DFT results

Q: What does GGA-PBE give for NaAgCl2 (P4/mmm, tetragonal)?
A: The calculated min. direct gap is 3.238 eV.

Q: What does PET-OMAD-S (machine-learned potential) give for Ni6GeSi (P4/mmm) (+2% biaxial strain in the (001) plane, other dimensions held)?
A: The elastic strain energy is 11.90 meV/atom and the average in-plane normal stress (+ tensile, − compressive) is 8.404 GPa.

Task: estimate the GGA-PBEsol result for fcc gold (under an applied pressure of 2 GPa).
Answer: DOS within ~0.2 eV of EF 0.282 states/eV per atom, average band velocity magnitude at EF 13.41 10⁵ m/s and melting temperature Tm 1203 K
Experiment gives Au (cubic, Fm-3m) at ambient pressure a melting point of 1064.4 °C, or 1337.6 K.

Q: What does GGA-PBEsol give for ordered Hf0.5Zr0.5GeO4 (P2, monoclinic) (+1% equibiaxial strain in (100))?
A: The elastic strain energy is 1.581 meV/atom and the average in-plane normal stress (+ tensile, − compressive) is 2.076 GPa.

Task: estimate the PET-MAD-S 1.6+D3(BJ) (machine-learned potential) result for InAl2Sb3 (I-4m2, tetragonal).
Answer: ΔHf -0.2 eV/atom

Task: estimate the EAM (force field) result for Co3Au (Pm-3m).
Answer: cell volume per atom 13 Å³ per atom

Task: estimate the EAM (force field) result for Co3Ni4Cu (P4mm, tetragonal) (-1% strain applied along the [100] axis).
Answer: cell volume per atom 11 Å³ per atom

Q: What does GGA-PBEsol give for V2WNb2C5 (R-3m, rhombohedral) (+2% biaxial strain in (0001), no Poisson relaxation)?
A: The nearest-neighbor distance averaged over all atoms is 2.167 Å, the minimum distance from C to its nearest neighbors is 2.134 Å and the distance from carbon to the furthest atom in its first coordination sphere is 2.237 Å.

Q: What does PBE+U give for Li2NiCr3O8 (R-3m, rhombohedral)?
A: The lattice parameter a is 5.860 Å and the unit-cell parameter c is 14.57 Å.

Q: What does MACE-MPA-0 (machine-learned potential) give for YNi2Si2 (I4/mmm, tetragonal)?
A: The ΔHf is -0.9 eV/atom.

Q: What does LDA (VWN) give for MoGeSi (I4mm, tetragonal) (+2% biaxial strain in (001), no Poisson relaxation)?
A: The calculated bandgap energy is 0.0 eV.

Q: What does GGA-PBEsol give for YGe2GaSe5 (P3m1, trigonal) (remark: doubtful: the gap is so narrow that the bands may be crossed or inverted)?
A: The calculated bandgap energy is 0.1 eV.

Task: estimate the PET-MAD-S 1.6 (machine-learned potential) result for tungsten diphosphide (C2/m, monoclinic) (+3% strain applied along the [010] axis).
Answer: cell volume per atom 15 Å³ per atom
In experiments on unstrained WP2 (C2/m), the volume is 14.60 Å³/atom (diffraction).

Task: estimate the GGA-PBE result for ordered Ta0.75Nb0.25Ir (I4/mmm, tetragonal).
Answer: cell volume per atom 16 Å³ per atom

Q: What does PBE0@PBE give for ordered MoS1.5Se0.5 (P3m1, trigonal) (+2.4% strain applied along the [11-20] axis)?
A: The calculated bandgap energy is 1.8 eV.
Experimentally, MoS1.5Se0.5 (alloy, P63/mmc) has an optical gap of 1.79 eV (1 layer, photoluminescence).

Q: What does Stillinger-Weber (force field) give for ordered Hg0.5Zn0.5Se (R3m, rhombohedral) (+2% biaxial strain in (0001), no Poisson relaxation)?
A: The elastic strain energy is 9.049 meV/atom and the average in-plane normal stress (+ tensile, − compressive) is 2.769 GPa.

Q: What does GGA-PBEsol give for cubic perovskite caesium magnesium fluoride (+0.8% equibiaxial strain in (001))?
A: The calculated min. direct gap is 6.801 eV.

Task: estimate the rigid-ion Morse (force field) result for ordered BaZr0.5Ti0.5O3 (P4/mmm, tetragonal) (+2% biaxial strain in (110), no Poisson relaxation).
Answer: elastic strain energy 12.56 meV/atom and average in-plane normal stress (+ tensile, − compressive) 6.886 GPa

Q: What does vdW-DF-cx give for cubic double perovskite MgSr2TeO6 (Fm-3m, cubic)?
A: The calculated bandgap energy is 2.7 eV.

Q: What does GFN1-xTB (tight binding) give for a 2D slab of ordered Mo0.5W0.5S2 (εyy = +4.5%, other strain components zero, y in-plane and ⊥ shortest lattice vector)?
A: The orientationally averaged effective hole mass (harmonic average) is 0.976 m_0, the elastic strain energy is 17.10 meV/atom and the σ2D (uniaxial, tensile positive) is 3.816 N/m.

Q: What does GGA-PBE give for linzhiite (iron disilicide) (+0.75% strain applied along the [100] axis)?
A: The cell volume per atom is 13 Å³ per atom.
As measured, unstrained FeSi2 (P4/mmm) has a volume of 12.88 Å³/atom (diffraction).

Q: What does PBEsol+U give for Zn2Ni3O5 (R-3m, rhombohedral) (ferromagnetic (11-20) sheets with alternating magnetization)?
A: The net spin moment is 0.0 μ_B/atom.

Task: estimate the GGA-PBE result for ordered Be5Zn0.5Cd0.5O6 (P1, triclinic) (+1% equibiaxial strain in (010)).
Answer: elastic strain energy 1.551 meV/atom and average in-plane normal stress (+ tensile, − compressive) 3.298 GPa

Q: What does MACE-MPA-0 (machine-learned potential) give for Hf2TiMoSi2 (P21/m) (-1.2% biaxial strain in the (010) plane)?
A: The elastic strain energy is 3.882 meV/atom and the average in-plane normal stress (+ tensile, − compressive) is -3.074 GPa.